{"formula": "Y₅CoAu₄", "sg": "P4/mmm", "xc": "PET-OMat-S (machine-learned potential)", "shear modulus (VRH average) [GPa]": 27.64, "modulus of elasticity (Hill average) [GPa]": 74.66, "elastic stiffness coefficient c11 [GPa]": 110.0, "elastic stiffness coefficient c12 [GPa]": 64.51, "elastic stiffness coefficient c13 [GPa]": 70.97, "elastic stiffness coefficient c33 [GPa]": 117.4}
{"formula": "Li4SnS4", "sg": "I-42m", "xc": "WC", "directional harmonic mean hole mass ⟨1/mh*⟩⁻¹ [m_0]": 1.182, "shear modulus (VRH average) [GPa]": 9.60, "modulus of elasticity (Hill average) [GPa]": 24.68, "elastic stiffness coefficient c11 [GPa]": 53.89, "elastic stiffness coefficient c12 [GPa]": 16.51}
{"formula": "HgSnZnSe₃", "sg": "P3m1", "xc": "r2SCAN", "average DOS within approximately ±0.2 eV of the Fermi level [states/eV per atom]": 0.203}
{"formula": "cadmium orthosilicate", "sg": "I4/mmm", "case": "on the lattice of Ca2SiO4", "xc": "HSE06", "theoretical electronic band gap [eV]": 2.28}
{"formula": "BaTiH₄", "sg": "R3̄m", "xc": "r2SCAN", "bulk modulus B0 [GPa]": 59}
{"formula": "HfSn2TiS8", "sg": "C2/m", "case": "+2.4% biaxial strain in the (001) plane", "xc": "PET-MAD-S 1.6 (machine-learned potential)", "V/N [Å³/atom]": 23.5}
{"formula": "Lu3NbO7", "sg": "Cmcm", "xc": "MACE-MPA-0 (machine-learned potential)", "heat of formation [eV/atom]": -3.48}
{"formula": "BaAu", "sg": "Pm3̄m", "xc": "HSE06", "average DOS within approximately ±0.2 eV of the Fermi level [states/eV per atom]": 0.649, "average Fermi velocity [10⁵ m/s]": 7.797}
{"formula": "Ni₅AgSe", "sg": "P4/mmm", "xc": "HSE06", "theoretical electronic band gap [eV]": 0.00}
{"formula": "ZrHf3SSe7", "sg": "Cm", "xc": "rev-vdW-DF2", "theoretical direct band gap [eV]": 0.361}
{"formula": "Al4Ge4Te3S", "sg": "Pm", "case": "on the lattice of Ga4Ge4Te3S", "xc": "GW (G₀W₀@r2SCAN)", "theoretical electronic band gap [eV]": 1.45}
{"formula": "Cd₃SbI₃", "sg": "Pm3̄m", "xc": "PBEsol", "average DOS within approximately ±0.2 eV of the Fermi level [states/eV per atom]": 0.315, "shear modulus (VRH average) [GPa]": 16.46, "modulus of elasticity (Hill average) [GPa]": 43.54, "elastic stiffness coefficient c11 [GPa]": 79.00, "elastic stiffness coefficient c12 [GPa]": 22.03, "elastic stiffness coefficient c44 [GPa]": 11.21}
{"formula": "Ta₂TiMo₉", "sg": "Immm", "xc": "PBEsol", "V/N [Å³/atom]": 15.6}
{"formula": "C9H7As3", "sg": "P-1", "case": "at 2 GPa", "xc": "rev-vdW-DF2", "theoretical electronic band gap [eV]": 0.60}
{"formula": "Cs₂KInH₄", "sg": "Cm", "xc": "EV93", "CBM effective mass [m_0]": 0.69}
{"formula": "NbPt₂Ni", "sg": "I4/mmm", "xc": "HSE06", "θD from the mean sound velocity [K]": 378.4}
{"formula": "LuAlC", "sg": "Cmcm", "xc": "PBEsol", "minimum optical phonon frequency ω_min at the Γ point (imaginary modes negative) [cm^-1]": 124.6}
{"formula": "La₂ScAlO₆", "sg": "C2/m", "xc": "vdW-DF2", "heat of formation [eV/atom]": -3.80}
{"formula": "Hg₅ZnS₂Te₄", "sg": "P3m1", "case": "-1% uniaxial strain along [1-100]", "xc": "r2SCAN", "lattice parameter along the a axis [Å]": 4.420, "lattice constant c [Å]": 21.83, "mass density [g/cm3]": 7.330, "average nearest-neighbor distance [Å]": 2.643, "smallest first-neighbour distance of mercury [Å]": 2.540, "longest Hg bond length in the first coordination shell [Å]": 2.831}
{"formula": "SrMnSn2O7", "sg": "Ama2", "xc": "PBE+U", "maximum atom-resolved spin moment [μB]": 3.230}
{"formula": "ordered Fe₃Si₀.₅Ge₀.₅", "sg": "P4/mmm", "case": "spins ferromagnetic", "xc": "r2SCAN", "net magnetization [μB/atom]": 1.61}
{"formula": "LaGa₂", "sg": "P6/mmm", "case": "+2% uniaxial strain along [1-100], other dimensions held", "xc": "r2SCAN", "average nearest-neighbor distance [Å]": 2.782, "smallest first-neighbour distance of gallium [Å]": 2.496, "longest Ga bond length in the first coordination shell [Å]": 2.520}
{"formula": "Cr2Se2ClI", "sg": "Pmm2", "case": "+3% biaxial strain in the (001) plane, other dimensions held", "xc": "r2SCAN", "net magnetization [μB/atom]": 1.00}
{"formula": "AuCuZn₂", "sg": "Pmmn", "case": "-2.4% biaxial strain in the (001) plane", "experiment": "unstrained AuCuZn2 (Fm-3m): volume = 14.38 Å³/atom (diffraction)", "xc": "HSEsol", "V/N [Å³/atom]": 13.7}